Calculated properties

Cs2SeI4 (I4/mmm), -3% biaxial strain in the (001) plane
functional: r²SCAN
remark: without LO-TO splitting
ω_max(Γ): 142 cm⁻¹

MgCd2S3 (P3m1)
functional: GGA-PBEsol
remark: without LO-TO splitting
ω_max(Γ): 367 cm⁻¹

Co2NiRu5 (I4/mmm, no. 139)
functional: PET-OMat-S (machine-learned potential)
remark: without LO-TO splitting
ω_max(Γ): 228 cm⁻¹

SrZnW2O8 (I-4, no. 82)
functional: SevenNet-l3i5 (machine-learned potential)
remark: without LO-TO splitting
ω_max(Γ): 866 cm⁻¹

InAl3As3Sb (P3m1, no. 156)
functional: GGA-PBEsol
remark: without LO-TO splitting
ω_max(Γ): 368 cm⁻¹

ScIrGa5 (P4/mmm)
functional: HISS
remark: without LO-TO splitting
ω_max(Γ): 270 cm⁻¹

Ga4BSb5 (R3m, no. 160), in the Al4BSb5 lattice
functional: r²SCAN
remark: without LO-TO splitting
ω_max(Γ): 538 cm⁻¹

Hf3Sn (Pm-3m), on the lattice of Ti3Sn
functional: PBEsol+SOC
remark: without LO-TO splitting
ω_max(Γ): 223 cm⁻¹

Sr2PtAl (R3m, no. 160), uniaxially strained by +1% along [11-20]
functional: GGA-PBEsol
remark: without LO-TO splitting
ω_max(Γ): 303 cm⁻¹

ordered Mg0.5Cd0.5O (R3m, no. 160), 8 GPa
functional: LDA
remark: without LO-TO splitting
ω_max(Γ): 633 cm⁻¹

LaPb2 (I41/amd, no. 141)
functional: r²SCAN
remark: without LO-TO splitting
ω_max(Γ): 125 cm⁻¹

chalcopyrite LiInTe2 (I-42d)
functional: r²SCAN
remark: without LO-TO splitting
ω_max(Γ): 316 cm⁻¹

HfRh2Pt (P4/mmm)
functional: r²SCAN
remark: without LO-TO splitting
ω_max(Γ): 208 cm⁻¹

Sc2HfInC (P4/mmm, no. 123), +1.5% [110] uniaxial strain, lateral dimensions fixed
functional: GGA-PBEsol
remark: without LO-TO splitting
ω_max(Γ): 552 cm⁻¹

LaMnAs (P4/nmm)
functional: r²SCAN+D3(BJ)
remark: doubtful; without LO-TO splitting
ω_max(Γ): 208 cm⁻¹

barium iron tantalate (Ba2FeTaO6) (Fm-3m, no. 225)
functional: r²SCAN
remark: not the ground state; without LO-TO splitting
ω_max(Γ): 788 cm⁻¹

SrLaAg2Ge2 (P-3m1, no. 164)
functional: SevenNet-l3i5 (machine-learned potential)
remark: without LO-TO splitting
ω_max(Γ): 161 cm⁻¹

Nb5Ni (P4/mmm, no. 123)
functional: r²SCAN
remark: without LO-TO splitting
ω_max(Γ): 228 cm⁻¹

Mg4AuTl (I422, no. 97)
functional: HSE
remark: without LO-TO splitting
ω_max(Γ): 250 cm⁻¹

Nb5Mo3 (P4/mmm, no. 123), 3 GPa
functional: PET-OMat-S (machine-learned potential)
remark: without LO-TO splitting
ω_max(Γ): 253 cm⁻¹

BaInGeH (P3m1, no. 156)
functional: HSE
remark: without LO-TO splitting
ω_max(Γ): 1036 cm⁻¹

LiIn3 (I4/mmm, no. 139)
functional: HISS
remark: without LO-TO splitting
ω_max(Γ): 239 cm⁻¹

Ca3AsBrCl2 (P4/mmm, no. 123)
functional: GGA-PBEsol
remark: without LO-TO splitting
ω_max(Γ): 248 cm⁻¹

HfZr3CN3 (Pmm2, no. 25)
functional: PET-OMat-S (machine-learned potential)
remark: without LO-TO splitting
ω_max(Γ): 574 cm⁻¹

WAg8 (I4/mmm, no. 139)
functional: GGA-PBEsol
remark: without LO-TO splitting
ω_max(Γ): 165 cm⁻¹

ScMnAsO (P4/nmm, no. 129), biaxial ε∥ = +1%, (001) plane
functional: CHGNet 0.3.0 (machine-learned potential)
remark: without LO-TO splitting
ω_max(Γ): 472 cm⁻¹

Cd2Sn2SSe3 (Pmm2), on the lattice of Pb2Sn2SSe3
functional: GGA-PBEsol
remark: without LO-TO splitting
ω_max(Γ): 183 cm⁻¹

indium orthotantalate (InTaO4) (C2/m, no. 12)
functional: GGA-PBEsol
remark: without LO-TO splitting
ω_max(Γ): 896 cm⁻¹
measured: InTaO4 (P2/c): highest zone-centre phonon 829 cm⁻¹ (powder, Raman scattering)

zinc aluminate spinel, (110) plane strained biaxially by -3%, remaining dimensions unchanged
functional: r²SCAN+D3(BJ)-ATM
remark: without LO-TO splitting
ω_max(Γ): 847 cm⁻¹
measured: unstrained ZnAl2O4 (Fd-3m): highest zone-centre phonon 758 cm⁻¹ (single crystal, Raman)

MgAu2SiTe4 (I-42m)
functional: GGA-PBEsol
remark: without LO-TO splitting
ω_max(Γ): 333 cm⁻¹

SrMgZnGa2 (I-4m2), -0.75% biaxial strain in the (110) plane
functional: HSE
remark: without LO-TO splitting
ω_max(Γ): 244 cm⁻¹

Li2BeSiTe4 (I-4), at 4 GPa
functional: r²SCAN
remark: without LO-TO splitting
ω_max(Γ): 488 cm⁻¹